Relaxed structures from a DFT study of interstitial Pt in CaF2 (Fm-3m)

They can include metastable forms and reference structures, such as a clean host or a free molecule. Learned potentials proposed many of the starting structures, and made any amorphous part.

A periodic cell (Ca39F78Pt, charge +2, atomic moments summing to 2 μB), relaxed in r2SCAN:
118
Lattice="-8.1575 5.4383 8.1575 -8.1575 -8.1575 5.4383 8.1575 5.4383 8.1575" pbc="T T T"
F -1.347 -1.387 1.352
Ca -2.669 -0.063 2.672
F -4.043 -1.453 4.046
F -3.977 1.248 3.985
F -1.273 1.322 4.045
F -4.074 -4.11 4.078
F -1.348 -1.377 4.091
F 1.384 1.37 4.086
Ca -2.688 -2.758 5.439
Ca -5.368 -0.24 5.374
Ca 0.042 -0.033 5.435
Pt -5.438 2.72 5.439
Ca -2.477 2.652 5.375
Ca 2.72 2.719 5.439
Ca -5.436 -5.391 5.472
F -4.128 1.41 6.672
F -4.211 4.031 6.745
F -6.787 -6.769 6.806
F -4.071 -4.054 6.812
F -6.789 -4.027 6.8
F -4.042 -1.357 6.803
F -1.351 -1.367 6.799
F -6.788 -1.298 6.796
F -1.358 1.321 6.8
F 1.358 1.349 6.796
F -6.755 1.509 6.76
F -1.41 4.068 6.793
F 1.325 4.063 6.787
F 4.056 4.067 6.792
F -6.896 4.193 6.891
Ca -8.119 -5.421 8.134
Ca 2.711 5.391 8.124
Ca -5.436 -2.715 8.186
Ca -8.185 -0.02 8.195
Ca -2.695 -0.023 8.184
Ca 0.008 2.706 8.163
Ca -5.501 2.788 8.399
F -9.516 -4.071 9.486
F -6.8 -4.069 9.521
F -4.075 -4.067 9.52
F -9.528 -1.371 9.52
F -6.807 -1.35 9.52
F -1.365 -1.352 9.517
F -4.09 -1.333 9.513
F -9.525 1.349 9.53
F 1.353 1.334 9.503
F -6.828 1.36 9.528
F -4.091 1.375 9.48
F -1.379 1.371 9.511
F -4.072 4.119 9.517
F -1.365 4.078 9.505
F 1.352 4.057 9.511
F 4.069 4.052 9.511
F -6.828 4.126 9.597
Ca 2.718 2.672 10.844
Ca -0.022 5.403 10.85
Ca -8.149 -2.71 10.881
Ca -2.759 -2.687 10.881
Ca -10.867 -0.005 10.883
Ca -5.447 -0.009 10.895
Ca -0.029 0.039 10.877
Ca -8.178 2.711 10.914
Ca -2.714 2.728 10.884
Ca -5.43 5.485 10.911
F -9.518 -1.373 12.241
F -6.802 -1.367 12.245
F -4.097 -1.354 12.225
F -1.368 -1.342 12.225
F -9.513 1.335 12.246
F -4.079 1.364 12.222
F -1.362 1.383 12.228
F 1.356 1.392 12.237
F -6.779 4.072 12.248
F -4.073 4.087 12.23
F -1.358 4.091 12.233
F 1.359 4.086 12.204
F -4.044 6.813 12.247
F -1.308 6.809 12.242
F -12.235 -1.368 12.27
F 1.327 -1.266 12.27
F -6.795 1.355 12.255
F 1.494 6.844 12.289
Ca -10.854 -2.685 13.625
Ca -0.047 -2.656 13.645
Ca -8.162 -0.01 13.59
Ca -2.696 0.007 13.561
Ca -5.428 2.728 13.58
Ca -0.008 2.724 13.591
Ca -2.726 5.429 13.592
Ca -0.241 8.225 13.66
F -4.047 -1.408 14.876
F -4.047 1.359 14.948
F -1.35 1.369 14.944
F -9.511 -1.36 14.97
F -6.804 -1.401 14.956
F -12.228 -1.338 14.962
F -1.368 -1.333 14.966
F -9.498 1.347 14.961
F -6.785 1.343 14.995
F -6.785 4.053 14.96
F -4.067 4.069 14.954
F -1.346 4.089 14.955
F -4.074 6.787 14.952
F -1.36 6.79 14.987
F -1.442 9.556 14.992
Ca -5.374 -0.07 16.074
Ca -10.885 0.013 16.31
Ca -8.18 2.742 16.289
Ca -2.689 2.74 16.279
Ca -5.439 5.434 16.288
Ca -2.756 8.14 16.34
F -4.123 1.211 17.713
F -9.519 1.398 17.673
F -4.086 4.02 17.676
F -6.831 4.075 17.669
F -4.087 6.748 17.674
F -6.749 1.31 17.803
Ca -5.505 2.959 19.099

A periodic cell (Ca39F78Pt), relaxed in r2SCAN:
118
Lattice="-8.1575 5.4383 8.1575 -8.1575 -8.1575 5.4383 8.1575 5.4383 8.1575" pbc="T T T"
F -1.387 -1.4 1.352
Ca -2.758 -0.034 2.701
F -4.19 -1.209 4.049
F -1.389 -1.411 4.074
F -1.377 1.3 4.06
F 1.345 1.336 4.071
F -4.088 1.384 4.076
F -4.501 -3.657 4.524
Ca -0.012 -0.018 5.423
Ca -2.722 2.695 5.427
Ca 2.73 2.704 5.403
Ca -5.463 -5.468 5.473
Ca -2.689 -2.698 5.476
Ca -5.443 0.063 5.472
F -6.815 -6.821 6.802
F -6.807 -4.095 6.785
F -6.772 -1.377 6.807
F -1.347 -1.354 6.81
F -4.061 -1.345 6.785
F -1.371 1.336 6.78
F 1.332 1.338 6.772
F -6.796 1.392 6.798
F -4.08 1.372 6.818
F -1.358 4.03 6.776
F 1.406 4.031 6.789
F -6.781 4.102 6.812
F -4.064 4.084 6.81
F 4.103 4.107 6.783
F -4.045 -4.107 6.885
Ca -8.169 -5.481 8.148
Ca -5.41 -2.727 8.14
Ca -8.091 -0.017 8.12
Ca -0.038 2.715 8.12
Ca -2.706 0.005 8.164
Ca -5.434 2.732 8.172
Ca -8.155 5.435 8.158
Ca -2.72 5.401 8.201
F -9.299 -1.588 9.386
F 1.178 4.258 9.439
F -9.495 -4.166 9.521
F -6.764 -4.126 9.47
F -4.066 -4.066 9.545
F -6.72 -1.384 9.524
F -4.041 -1.359 9.502
F -1.326 -1.339 9.517
F -6.724 1.351 9.511
F -4.047 1.362 9.515
F -1.349 1.373 9.515
F 1.361 1.478 9.459
F -6.829 4.063 9.527
F -4.106 4.068 9.538
F -1.403 4.077 9.538
F 3.961 4.08 9.461
F -9.316 1.22 9.574
Ca -10.443 -0.436 10.843
Ca -8.035 -2.84 10.859
Ca -2.697 -2.699 10.867
Ca -5.413 0.004 10.862
Ca 0.022 0.039 10.868
Ca -8.171 2.673 10.888
Ca -2.737 2.715 10.894
Ca 2.319 3.114 10.924
Ca -5.457 5.418 10.886
Ca -0.112 5.548 10.897
F -6.746 -1.359 12.217
F -4.046 -1.349 12.219
F -1.323 -1.345 12.228
F -6.807 1.343 12.244
F -4.1 1.358 12.242
F -1.415 1.367 12.243
F 1.197 1.473 12.208
F -6.824 4.056 12.239
F -1.429 4.101 12.232
F -4.09 6.789 12.194
F 1.341 6.874 12.235
F -9.313 -1.561 12.337
F -12.107 -1.345 12.296
F -9.535 1.227 12.306
F -4.11 4.079 12.253
F -1.392 6.844 12.28
F 1.16 4.284 12.36
Ca -5.436 -2.683 13.559
Ca -8.117 0.002 13.641
Ca -2.718 -0.017 13.582
Ca -5.446 2.713 13.592
Ca -0.063 2.733 13.634
Ca -2.746 5.45 13.616
Ca 0.012 8.194 13.604
F -4.125 6.841 14.834
F -4.088 -1.364 14.947
F -1.374 -1.392 14.942
F -4.074 1.343 14.936
F -6.807 4.071 14.946
F -1.381 4.092 14.943
F -1.34 9.54 14.948
F -12.261 -1.382 14.965
F -9.56 -1.315 14.972
F -6.798 -1.32 14.978
F -1.357 1.322 14.954
F -9.49 1.381 14.986
F -6.782 1.377 14.977
F -4.094 4.062 14.972
F -1.346 6.816 14.971
Ca -10.89 0.018 16.34
Ca -5.431 0.015 16.328
Ca -8.14 2.734 16.334
Ca -2.711 2.65 16.282
Ca -5.468 5.418 16.277
Ca -2.697 8.194 16.27
F -3.55 6.281 17.094
F -4.066 1.312 17.678
F -9.503 1.381 17.682
F -6.778 1.411 17.695
F -3.952 3.895 17.723
F -6.759 4.123 17.679
Pt -4.052 6.783 18.951
Ca -5.394 2.743 19.055
F -6.763 4.108 20.399

A periodic cell (Ca39F78Pt, charge +1, atomic moments summing to 1 μB), relaxed in r2SCAN:
118
Lattice="-8.1575 5.4383 8.1575 -8.1575 -8.1575 5.4383 8.1575 5.4383 8.1575" pbc="T T T"
F -1.354 -1.382 1.36
Ca -2.681 -0.053 2.683
F -3.964 1.256 3.968
F -1.283 1.341 4.043
F -4.077 -4.098 4.086
F -4.078 -1.424 4.083
F -1.364 -1.37 4.096
F 1.388 1.359 4.08
Ca -2.557 2.717 5.324
Ca -2.704 -2.743 5.449
Ca -5.438 -0.194 5.443
Ca 0.017 -0.015 5.436
Pt -5.436 2.72 5.439
Ca 2.72 2.719 5.439
Ca -5.432 -5.416 5.454
F -4.158 1.382 6.723
F -4.154 4.054 6.717
F -6.78 -6.794 6.793
F -6.779 -4.079 6.793
F -4.065 -4.076 6.815
F -6.798 -1.413 6.812
F -4.057 -1.366 6.817
F -1.355 -1.36 6.805
F -1.396 1.355 6.772
F 1.335 1.362 6.793
F -1.397 4.078 6.779
F 1.336 4.071 6.797
F 4.052 4.077 6.8
F -6.912 1.263 6.921
F -6.91 4.184 6.909
Ca -8.114 -5.432 8.133
Ca 2.715 5.418 8.149
Ca -5.433 -2.735 8.182
Ca -8.198 -0.046 8.211
Ca -2.71 -0.008 8.171
Ca -0.013 2.716 8.151
Ca -5.551 2.72 8.32
F -9.441 -4.066 9.476
F -6.772 -4.079 9.526
F -4.053 -4.081 9.524
F -9.533 -1.375 9.544
F -6.797 -1.367 9.535
F -4.083 -1.351 9.516
F -1.365 -1.358 9.511
F -9.534 1.355 9.542
F -4.104 1.361 9.478
F -1.378 1.365 9.498
F 1.345 1.356 9.502
F -4.1 4.087 9.479
F -1.368 4.083 9.504
F 1.344 4.072 9.514
F 4.061 4.075 9.523
F -6.839 1.344 9.597
F -6.834 4.095 9.588
Ca -8.146 -2.713 10.887
Ca -2.735 -2.705 10.881
Ca -10.87 0.011 10.889
Ca -5.442 -0.012 10.897
Ca -0.016 0.025 10.868
Ca -8.18 2.712 10.924
Ca -2.727 2.724 10.857
Ca 2.713 2.696 10.862
Ca -0.015 5.425 10.863
Ca -5.435 5.457 10.888
F -4.084 -1.362 12.223
F -1.355 -1.348 12.221
F -4.079 1.365 12.199
F -1.362 1.377 12.209
F 1.358 1.379 12.232
F -4.078 4.082 12.213
F -1.367 4.081 12.22
F 1.343 4.083 12.215
F -4.055 6.804 12.236
F -12.219 -1.364 12.259
F -9.509 -1.362 12.254
F -6.798 -1.364 12.262
F -9.515 1.342 12.266
F -6.796 1.352 12.277
F -6.793 4.079 12.252
F -1.322 6.799 12.257
F 1.438 6.823 12.319
Ca -10.862 -2.706 13.61
Ca -0.038 -2.667 13.634
Ca -8.15 -0.006 13.618
Ca -2.697 0.006 13.551
Ca -5.434 2.731 13.579
Ca -0.007 2.708 13.586
Ca -2.73 5.432 13.587
Ca -0.159 8.16 13.711
F -4.043 -1.377 14.886
F -4.038 1.376 14.877
F -1.343 1.362 14.932
F -4.078 4.087 14.939
F -1.343 4.093 14.932
F -4.1 6.799 14.947
F -12.221 -1.354 14.959
F -9.509 -1.364 14.971
F -6.778 -1.368 14.994
F -1.364 -1.338 14.959
F -9.5 1.355 14.975
F -6.772 1.359 14.997
F -6.795 4.071 14.957
F -1.43 6.786 14.998
F -1.432 9.537 14.995
Ca -5.326 -0.001 16.154
Ca -10.863 0.003 16.322
Ca -8.168 2.728 16.304
Ca -2.677 2.765 16.264
Ca -5.443 5.455 16.29
Ca -2.761 8.151 16.342
F -3.962 1.457 17.553
F -9.48 1.365 17.702
F -6.82 4.086 17.656
F -4.079 4.133 17.662
F -4.097 6.799 17.679
F -6.716 1.337 17.751
Ca -5.438 2.914 19.031
F -6.799 4.142 20.391

A periodic cell (Ca20F40Pt, charge +2, atomic moments summing to 2 μB), relaxed in r2SCAN with forces of up to 0.12 eV/Å left:
61
Lattice="-2.7192 5.4383 8.1575 8.1575 5.4383 2.7192 -8.1575 5.4383 -2.7192" pbc="T T T"
F -6.789 6.867 -1.37
Ca -2.703 2.729 0.004
Ca -5.395 5.461 -0.003
Ca -0.219 5.489 0.025
Ca -2.729 8.164 0.003
F -4.055 4.079 1.337
F 1.4 4.227 1.298
F -6.78 6.804 1.341
F -4.085 6.81 1.345
F -4.103 9.522 1.309
F -1.351 4.069 1.356
F -1.433 6.82 1.357
F 1.259 6.916 1.414
F -1.385 9.524 1.354
F 1.331 9.633 1.361
Ca -0.022 2.712 2.715
Ca -2.724 5.43 2.703
Ca 8.11 5.463 2.731
Ca -5.423 8.157 2.685
Ca -0.054 8.178 2.724
Ca -2.724 10.87 2.697
Ca 2.649 5.487 2.918
F -4.097 6.792 4.045
F 4.104 6.798 4.031
F -4.076 9.49 4.039
F 1.401 9.491 3.998
F -1.359 4.054 4.058
F 1.333 4.058 4.062
F -1.39 6.785 4.064
F 1.313 6.816 4.119
F 6.795 6.809 4.084
F -6.812 9.442 4.053
F -9.568 9.523 4.062
F -1.388 9.503 4.089
F -4.053 12.212 4.052
F -1.338 12.212 4.091
Ca 0.064 10.814 5.204
Ca -0.045 5.411 5.403
Ca -2.744 8.132 5.398
Ca 2.774 8.12 5.397
Ca -5.397 10.842 5.388
Ca -2.713 13.579 5.403
F 1.448 9.384 6.706
F 1.386 6.674 6.756
F -4.131 6.798 6.78
F -1.402 6.789 6.763
F -6.764 9.517 6.794
F -4.037 9.504 6.78
F 4.142 9.476 6.765
F -1.237 9.555 6.834
F 1.318 12.083 6.823
F -6.748 12.224 6.779
F -4.075 12.251 6.762
F -1.306 12.188 6.893
Ca 0.065 7.913 8.073
Ca 2.934 10.806 8.098
Pt -0.003 10.871 8.132
Ca -0.066 13.827 8.201
F 1.297 9.561 9.379
F 1.222 12.187 9.445
F 4.07 9.49 9.52

A periodic cell (Ca39F78Pt, charge +2, atomic moments summing to 2 μB), relaxed in r2SCAN:
118
Lattice="-8.1575 5.4383 8.1575 -8.1575 -8.1575 5.4383 8.1575 5.4383 8.1575" pbc="T T T"
F -1.347 -1.376 1.397
Ca -2.742 0.024 2.69
F -4.026 -4.067 4.083
F -4.078 -1.32 4.077
F 1.354 1.3 4.079
F -4.084 1.368 4.076
F -1.393 1.355 4.072
F -1.31 -1.41 4.206
Ca -5.445 -5.447 5.432
Ca -5.479 0.034 5.441
Ca 2.729 2.714 5.443
Ca -2.748 2.76 5.436
Ca -2.96 -2.65 5.503
Ca -0.067 0.239 5.502
F -6.787 -6.805 6.793
F -6.792 -4.089 6.792
F -4.077 -4.085 6.831
F -6.821 -1.371 6.791
F -4.164 -1.319 6.832
F -6.816 1.367 6.784
F -4.089 1.378 6.784
F 1.364 1.352 6.83
F -1.392 1.453 6.83
F 1.365 4.047 6.795
F -6.8 4.085 6.779
F -4.082 4.105 6.787
F -1.363 4.112 6.797
F 4.083 4.054 6.807
F -1.46 -1.247 6.892
Ca -8.157 -5.442 8.128
Ca -8.166 -0.048 8.122
Ca -5.417 2.729 8.119
Ca -5.475 -2.737 8.182
Ca -2.768 0.065 8.206
Ca 0.004 2.769 8.189
Ca 2.75 5.399 8.158
F -6.768 1.312 9.434
F -9.523 -4.105 9.5
F -6.807 -4.13 9.514
F -4.088 -4.089 9.531
F -9.525 -1.384 9.51
F -6.809 -1.388 9.51
F -4.067 -1.388 9.506
F -9.524 1.317 9.517
F -4.09 1.389 9.525
F -1.347 1.39 9.522
F 1.368 1.383 9.522
F -6.767 4.081 9.507
F -4.068 4.091 9.501
F -1.349 4.132 9.517
F 1.368 4.105 9.531
F 4.101 4.066 9.523
F -1.39 -1.311 9.598
Ca -8.094 2.65 10.633
Ca -8.159 -2.768 10.843
Ca -5.39 -0.064 10.826
Ca -10.899 -0.036 10.846
Ca -5.408 5.462 10.836
Ca -2.741 -2.727 10.913
Ca 0.009 0.05 10.91
Ca -2.681 2.738 10.85
Ca 2.713 2.733 10.871
Ca 0.002 5.443 10.904
F -6.696 1.248 12.141
F -6.764 -1.453 12.204
F -9.519 -1.35 12.202
F -4.068 -1.377 12.247
F -1.342 -1.364 12.248
F -12.235 -1.347 12.23
F -3.994 1.321 12.199
F -1.336 1.373 12.242
F 1.396 1.375 12.247
F -4.08 4.088 12.203
F -1.364 4.089 12.239
F 1.364 4.09 12.236
F -4.09 6.787 12.236
F -1.369 6.807 12.239
F 1.347 6.824 12.231
F -9.38 1.407 12.286
F -6.841 3.933 12.275
Ca -8.089 -0.239 13.531
Ca -5.196 2.652 13.53
Ca -10.885 -2.712 13.588
Ca -2.678 -0.032 13.591
Pt -8.157 2.72 13.595
Ca 0.001 2.719 13.595
Ca -2.711 5.448 13.599
Ca -0.009 8.15 13.611
F -6.846 1.41 14.826
F -9.472 1.508 14.915
F -6.932 4.032 14.905
F -4.128 4.068 14.949
F -1.394 4.062 14.943
F -6.763 -1.355 14.961
F -4.072 -1.367 14.955
F -1.346 -1.384 14.959
F -12.223 -1.347 14.951
F -9.509 -1.298 14.954
F -4.079 1.321 14.957
F -1.362 1.348 14.952
F -4.078 6.785 14.959
F -1.364 6.791 14.963
F -1.358 9.512 14.971
Ca -5.414 -0.023 16.342
Ca -2.711 2.705 16.319
Ca -5.413 5.475 16.342
Ca -2.723 8.148 16.308
Ca -10.906 -0.021 16.353
Ca -8.22 2.79 16.556
F -6.809 1.376 17.633
F -9.548 1.361 17.681
F -4.098 1.372 17.669
F -6.789 4.122 17.673
F -4.083 4.078 17.659
F -4.072 6.799 17.687
Ca -5.434 2.73 19.039
F -6.794 4.087 20.383
Ca -8.148 2.73 21.735

A periodic cell (Ca20F40Pt, charge +1, atomic moments summing to 1 μB), relaxed in r2SCAN with forces of up to 0.15 eV/Å left:
61
Lattice="-2.7192 5.4383 8.1575 8.1575 5.4383 2.7192 -8.1575 5.4383 -2.7192" pbc="T T T"
F -4.025 6.656 -1.315
F -6.94 6.636 -1.214
Ca -2.691 2.677 -0.024
Ca -5.434 5.344 0.028
Ca -0.095 5.578 -0.002
Ca -0.063 10.721 0
Ca -2.743 8.127 0.068
F -4.066 4.036 1.335
F 1.362 6.816 1.342
F 1.357 9.473 1.348
F -1.425 4.062 1.358
F 4.079 4.073 1.373
F -6.814 6.764 1.369
F -4.105 6.752 1.356
F -1.397 6.801 1.388
F -4.101 9.49 1.35
F -1.379 9.465 1.369
F 1.106 4.278 1.573
Ca -2.741 5.399 2.715
Ca 2.728 5.453 2.735
Ca -5.461 8.109 2.695
Ca 0.011 8.123 2.728
Ca -2.729 10.839 2.712
Ca -0.114 2.68 2.86
F -4.095 6.764 4.044
F -4.077 9.459 4.033
F -1.408 4.047 4.101
F 1.356 4.02 4.099
F -1.354 6.742 4.073
F 6.775 6.745 4.085
F 1.361 6.762 4.052
F 4.106 6.758 4.052
F -6.803 9.448 4.077
F -9.54 9.493 4.07
F -1.349 9.483 4.057
F 1.359 9.468 4.07
F -4.064 12.195 4.078
F -1.404 12.189 4.108
Ca -2.747 8.111 5.307
Ca 2.804 8.113 5.339
Ca 0.014 5.344 5.391
Ca -5.388 10.736 5.417
Ca 0.007 10.887 5.4
Ca -2.756 13.568 5.449
F 1.519 6.627 6.649
F 1.448 9.537 6.686
F -1.468 9.633 6.677
F -4.018 6.747 6.766
F -1.32 6.703 6.755
F -6.787 9.453 6.79
F -4.059 9.478 6.773
F 4.066 9.477 6.796
F -4.144 12.237 6.779
F -1.381 12.242 6.792
F 1.348 12.197 6.797
Ca 0.704 8.036 8.052
Ca 2.751 10.908 8.142
Ca -0.001 13.566 8.15
Pt -1.827 8.198 8.237
F 4.015 9.465 9.517
F 1.38 12.195 9.506

A periodic cell (Ca20F40Pt, charge +3, atomic moments summing to 1 μB), relaxed in r2SCAN:
61
Lattice="-2.7192 5.4383 8.1575 8.1575 5.4383 2.7192 -8.1575 5.4383 -2.7192" pbc="T T T"
F -6.869 6.822 -1.431
F -4.197 3.998 -1.299
Ca -2.819 8.133 -0.2
Ca -2.661 2.697 -0.003
Ca -5.489 5.652 -0.048
F -4.241 3.977 1.303
F 1.288 4.005 1.288
F -1.423 4.115 1.334
F 1.406 6.705 1.26
F -6.799 6.837 1.343
F -3.985 6.77 1.313
F -1.289 6.787 1.333
F -3.985 9.499 1.311
F -1.289 9.488 1.338
F 1.406 9.557 1.26
F 3.96 6.83 1.419
Ca -0.064 2.695 2.699
Ca -2.897 5.235 2.693
Ca 2.669 5.176 2.67
Ca -5.367 8.134 2.699
Pt -1.191 8.135 2.678
Ca 2.276 8.132 2.69
Ca -2.896 11.034 2.692
F -1.412 4.093 4.044
F -1.294 6.779 4.012
F 3.918 6.857 4.022
F -9.513 9.498 4.007
F -6.723 9.482 4.047
F -1.296 9.489 4.014
F -1.411 12.173 4.044
F 1.359 3.99 4.062
F 1.381 6.705 4.104
F 6.734 6.72 4.051
F -4 6.751 4.058
F -4 9.516 4.058
F 1.379 9.557 4.104
F -4.15 12.233 4.128
Ca 0.058 5.343 5.428
Ca 0.059 10.924 5.429
Ca -2.869 8.134 5.525
Ca -5.477 10.829 5.455
Ca -2.738 13.57 5.452
Ca 2.604 8.135 5.666
F -1.402 6.77 6.645
F -1.401 9.497 6.647
F -6.85 12.225 6.72
F -1.354 12.207 6.726
F 1.284 6.73 6.824
F -4.142 6.771 6.8
F -4.142 9.497 6.799
F 1.285 9.538 6.825
F 4.009 9.473 6.849
F -4.097 12.195 6.84
F 1.436 12.224 6.767
Ca 0.016 13.572 7.91
Ca -2.662 5.454 8.063
Ca -0.088 8.133 8.062
Ca -2.663 10.813 8.064
Ca 2.681 10.876 8.175
F 1.308 9.478 9.439
F 4.061 9.51 9.56

A periodic cell (Ca20F40Pt, charge +3, atomic moments summing to 1 μB), relaxed in r2SCAN with forces of up to 0.13 eV/Å left:
61
Lattice="-2.7192 5.4383 8.1575 8.1575 5.4383 2.7192 -8.1575 5.4383 -2.7192" pbc="T T T"
F -6.705 6.809 -1.414
F -4.047 6.965 -1.287
Ca -2.685 2.688 0.017
Ca -0.05 5.406 0.038
Ca -2.704 8.197 0.054
Ca -5.422 5.595 0.234
F 1.474 9.695 1.05
F -4.07 4.113 1.229
F -1.38 4.042 1.339
F 1.335 4.15 1.414
F 4.101 4.272 1.385
F -6.87 6.829 1.358
F -1.381 6.772 1.393
F -4.068 6.863 1.416
F 1.319 6.875 1.397
F -1.305 9.473 1.398
F -4.079 9.551 1.36
Ca 7.837 5.354 2.631
Ca -0.049 2.697 2.688
Ca -2.745 5.436 2.695
Ca -5.444 8.176 2.704
Ca -2.747 10.875 2.7
Ca 2.731 5.509 2.752
Ca -0.09 8.076 2.79
F -9.583 9.334 3.946
F 1.34 9.516 3.92
F -1.425 4.012 3.969
F 1.378 4.043 4.034
F 6.808 6.756 4.044
F -1.409 12.197 4.035
F -4.193 12.275 4
F -4.108 6.83 4.05
F 4.093 6.836 4.051
F -6.936 9.507 4.089
F -1.426 9.474 4.064
F -4.144 9.555 4.073
F -1.42 6.76 4.161
F 1.329 6.793 4.193
Ca -0.069 5.277 5.158
Ca 2.759 8.232 5.323
Ca -2.784 13.551 5.337
Ca -2.805 8.185 5.378
Ca -0.062 10.801 5.36
Pt -8.194 10.874 5.414
Ca -5.18 10.96 5.487
F -6.952 9.851 6.61
F -4.066 6.809 6.743
F 1.35 9.434 6.717
F 4.047 9.538 6.716
F -1.428 12.03 6.729
F 1.339 12.158 6.697
F -1.41 9.339 6.812
F -4.148 9.502 6.808
F -4.035 12.275 6.845
F -1.276 6.451 6.935
F 1.177 6.61 7.058
Ca -0.101 13.279 7.984
Ca 2.72 10.903 8.072
Ca 0.052 8.461 8.284
F 3.991 9.474 9.423
F 1.361 12.402 9.462

A periodic cell (Ca39F78Pt, charge +3, atomic moments summing to 1 μB), relaxed in r2SCAN:
118
Lattice="-8.1575 5.4383 8.1575 -8.1575 -8.1575 5.4383 8.1575 5.4383 8.1575" pbc="T T T"
F -1.372 -1.331 1.359
Ca -2.674 0.038 2.731
F -4.12 -4.1 4.128
F -1.346 -1.385 4.06
F -3.983 -1.319 4.123
F -4.066 1.375 4.069
F -1.337 1.371 4.052
F 1.362 1.352 4.074
Ca 0.01 -0.077 5.376
Ca -2.743 2.725 5.397
Ca 2.728 2.702 5.429
Ca -8.158 -8.125 5.466
Ca -5.381 -5.487 5.515
Ca -2.676 -2.756 5.474
Ca -5.379 0.08 5.507
F -6.765 -4.057 6.743
F -1.405 1.267 6.676
F -6.784 -6.779 6.803
F -4.067 -4.099 6.83
F -4.094 -1.401 6.777
F -1.346 -1.417 6.781
F 1.376 1.278 6.764
F -6.812 1.412 6.812
F -4.063 1.4 6.817
F -4.092 4.099 6.766
F 4.059 4.07 6.793
F -6.808 4.181 6.802
F -6.751 -1.271 6.919
F 1.344 4.034 6.902
F -1.393 4.054 6.853
Ca -0.073 2.547 7.855
Ca -2.778 -0.083 8.086
Ca -5.485 2.755 8.119
Ca -8.144 -5.442 8.166
Ca -5.416 -2.727 8.199
Ca -8.166 0.074 8.22
F -1.406 -1.488 9.446
F -1.445 1.216 9.391
F -9.513 -4.073 9.494
F -6.804 -4.087 9.54
F -4.087 -4.105 9.525
F -9.518 -1.356 9.523
F -6.821 -1.373 9.544
F -4.093 -1.376 9.524
F -4.176 1.316 9.469
F -9.559 1.391 9.532
F -6.813 1.387 9.535
F 1.222 1.364 9.521
F -6.788 4.104 9.514
F -4.042 4.098 9.466
F 4.04 4.132 9.498
F -1.236 3.756 9.688
F 1.225 3.892 9.816
Ca -0.073 -0.293 10.718
Ca -3.046 2.645 10.807
Ca -2.755 -2.756 10.867
Ca -8.172 -2.718 10.869
Ca -10.863 -0.008 10.862
Ca -5.485 -0.039 10.864
Ca -8.159 2.719 10.876
Pt -0.004 2.718 10.876
Ca 3.04 2.792 10.944
Ca -5.453 5.446 10.89
Ca 0.072 5.731 11.034
F -1.234 1.545 11.937
F 1.229 1.679 12.063
F -9.532 -1.379 12.232
F -6.807 -1.399 12.243
F -4.08 -1.362 12.229
F -12.255 -1.339 12.229
F -1.396 -1.269 12.228
F 1.352 -1.208 12.215
F -9.529 1.335 12.239
F -6.788 1.33 12.236
F -6.756 4.045 12.219
F -4.032 4.061 12.227
F -1.219 4.075 12.232
F -4.082 6.779 12.245
F -4.043 1.305 12.253
F -1.371 6.819 12.303
F 1.406 6.923 12.306
F 1.445 4.218 12.361
Ca -10.936 -2.673 13.519
Ca -5.384 -2.673 13.531
Ca -8.158 -0.034 13.568
Ca -5.449 2.689 13.608
Ca -2.756 5.488 13.642
Ca -2.773 -0.046 13.66
Ca -0.003 8.241 13.654
Ca 0.074 2.889 13.897
F -1.351 -1.321 14.949
F -9.51 1.255 14.949
F -6.789 1.283 14.936
F -1.343 1.403 14.85
F -6.792 4.028 14.935
F -4.072 4.072 14.936
F -9.511 -1.514 14.976
F -6.762 -1.451 14.964
F -12.219 -1.381 14.961
F -4.079 -1.359 14.961
F -4.058 1.367 14.96
F -1.374 4.158 14.989
F -4.086 6.802 14.976
F -1.366 6.846 14.974
F -1.368 9.593 14.973
Ca -10.889 -0.013 16.336
Ca -5.403 0.036 16.323
Ca -8.155 2.634 16.255
Ca -2.728 2.735 16.325
Ca -5.402 5.387 16.27
Ca -2.708 8.186 16.302
F -6.787 4.057 17.608
F -9.523 1.325 17.675
F -6.791 1.393 17.671
F -4.071 1.384 17.667
F -4.075 4.097 17.664
F -4.123 6.815 17.683
Ca -5.427 2.731 19.012

A periodic cell (Ca20F40Pt, charge +3, atomic moments summing to 1 μB), relaxed in r2SCAN with forces of up to 0.18 eV/Å left:
61
Lattice="-2.7192 5.4383 8.1575 8.1575 5.4383 2.7192 -8.1575 5.4383 -2.7192" pbc="T T T"
F -6.766 6.933 -1.371
Ca -2.853 2.819 -0.08
Ca -5.167 5.667 -0.066
Ca -2.668 8.161 -0.031
F -6.911 6.391 1.269
F -1.449 6.43 1.326
F 1.477 6.79 1.288
F -1.458 3.751 1.405
F -4.261 4.154 1.356
F 1.331 4.159 1.376
F -4.054 6.908 1.409
F -1.09 9.013 1.422
F -3.916 9.585 1.381
F 1.429 9.883 1.382
F -1.062 11.558 1.652
Ca 2.832 5.372 2.693
Ca -0.026 7.416 2.686
Ca 0.043 2.796 2.769
Ca -2.819 5.339 2.78
Ca -5.325 8.208 2.802
Pt 0.029 10.274 2.758
Ca -2.987 11.037 2.837
F 1.102 9.125 3.914
F 1.475 3.91 4.099
F -1.308 4.155 4.102
F 1.465 6.579 4.114
F -4.082 6.789 4.147
F 4.142 6.899 4.073
F -9.446 9.515 4.119
F -6.717 9.544 4.1
F -4.025 9.549 4.141
F -1.392 9.867 4.11
F -4.15 12.326 4.149
F -1.385 12.36 4.103
F -1.459 6.798 4.163
Ca 0.069 5.384 5.501
Ca -2.784 8.149 5.502
Ca 2.696 8.155 5.482
Ca -5.436 10.94 5.45
Ca -2.728 13.656 5.484
Ca -0.075 11.034 5.72
F -1.293 6.859 6.739
F 1.35 9.597 6.714
F -6.713 12.349 6.74
F 1.345 6.834 6.795
F -4.143 9.545 6.799
F -1.39 9.521 6.762
F 4.042 9.498 6.844
F -6.856 9.598 6.765
F -4.04 12.265 6.816
F 1.402 12.321 6.774
F -4.1 6.874 6.934
F -1.409 12.312 6.881
Ca -2.603 5.538 7.895
Ca 0.027 8.226 8.127
Ca -2.748 10.802 8.098
Ca 0.074 13.612 8.134
Ca 2.724 10.892 8.174
F 1.401 9.519 9.49
F 1.375 12.25 9.492
F 4.107 9.596 9.572
